First-principles data

tetragonal NbRu2Zn [#123] by GGA-PBEsol -> heat of formation -0.24 eV per atom
LaFe2Sn2 [I4/mmm] by SevenNet-l3i5 (machine-learned potential) -> heat of formation -0.21 eV per atom
orthorhombic Ir4Co3Ni3 [#59], 2 + 2 superlattice by PET-OMat-S (machine-learned potential) -> heat of formation 0.05 eV per atom
CoPdPt6Si2Ge2 [Pm], 1 + 1 superlattice by PET-OMat-S (machine-learned potential) -> heat of formation -0.46 eV per atom
tetragonal CaRhGeN [#129] by PET-OMat-S (machine-learned potential) -> heat of formation -0.74 eV per atom
orthorhombic MoWIrPt5 [#38], 1 + 1 superlattice by PET-OMat-S (machine-learned potential) -> heat of formation -0.22 eV per atom
trigonal Hg3ZnSeSTe2 [#156], 1 + 1 superlattice by r²SCAN -> heat of formation -0.28 eV per atom
antiperovskite Ti3TlN by LAK (remark: doubtful: it includes the strain energy of another functional's geometry) -> heat of formation -0.63 eV per atom
tetragonal Hf2Ru [#123] by vdW-DF-cx (remark: doubtful: it includes the strain energy of another functional's geometry) -> heat of formation -0.50 eV per atom
AuCd-type MoPt by r²SCAN -> heat of formation -0.35 eV per atom
Hf2IrPdSi2 [Pmc21], 1 + 1 superlattice by TPSS (remark: doubtful: it includes the strain energy of another functional's geometry) -> heat of formation -1.04 eV per atom
monoclinic La2CoNiCu2Si4 [#11], 2 + 2 superlattice by PET-OMat-S (machine-learned potential) -> heat of formation -0.66 eV per atom
tetragonal Y3Ru2Zn [#123] by WC (remark: doubtful: it includes the strain energy of another functional's geometry) -> heat of formation -0.35 eV per atom
hexagonal BaHOCl [#186] by HSE -> heat of formation -2.25 eV per atom [experiment: BaCl2Ba(OH)2 (phase not stated): formation enthalpy = -1824.4 kJ/mol (298 K)]
tetragonal BaSr3In4As2P2 [#107], 1 + 1 superlattice by GGA-PBEsol -> heat of formation -0.70 eV per atom
La2TaNbO8 [Cm], 2 + 2 superlattice by r²SCAN -> heat of formation -3.51 eV per atom
monoclinic TiCoNiAl2 [#6], 1 + 1 superlattice by MACE-MPA-0 (machine-learned potential) -> heat of formation -0.25 eV per atom
monoclinic Cu4Ge2TeSSe4 [#8], 1 + 1 superlattice by N12 -> heat of formation -0.18 eV per atom
orthorhombic Ta5V5Cu2 [#47], 1 + 1 superlattice by HSE -> heat of formation 0.17 eV per atom
tetragonal Sc2NiPd [#123], 4 + 4 superlattice by OFR2 (remark: doubtful: it includes the strain energy of another functional's geometry) -> heat of formation -0.68 eV per atom
rhombohedral Hf2ZnN [#166] by r²SCAN -> heat of formation -1.10 eV per atom
Cs2PdBiSb [Amm2], 1 + 1 superlattice by HSE -> heat of formation -0.57 eV per atom
orthorhombic Ti2AgAu [#25], 3 + 3 superlattice by HSE -> heat of formation -0.21 eV per atom
tetragonal MoRh2Al3 [#123] by r²SCAN -> heat of formation -0.79 eV per atom
La4GeSi3 [Pmm2] by r²SCAN -> heat of formation -0.82 eV per atom
Ba2SrMgS4 [P2/m] by GGA-PBEsol -> heat of formation -1.88 eV per atom
orthorhombic TiNbFe3Pt3 [#47], 2 + 2 superlattice by MACE-MPA-0 (machine-learned potential) -> heat of formation -0.46 eV per atom
tetragonal PbZnSbF [#129] by PET-MAD-S 1.6 (machine-learned potential) -> heat of formation -0.97 eV per atom
monoclinic ZrTiTe4 [#10] by rev-vdW-DF2 -> heat of formation -0.80 eV per atom
cubic PtCu3 [#221] by PET-OMat-S (machine-learned potential) -> heat of formation -0.15 eV per atom [experiment: formation enthalpy = -43.19 kJ/mol (powder, direct synthesis calorimetry)]
tetragonal CuHg2BS4 [#82] by r2SCAN+D3(BJ) (remark: doubtful: it includes the strain energy of another functional's geometry) -> heat of formation -0.39 eV per atom
tetragonal FeCoGaGe [#129], 1 + 1 superlattice by GGA-PBEsol -> heat of formation -0.20 eV per atom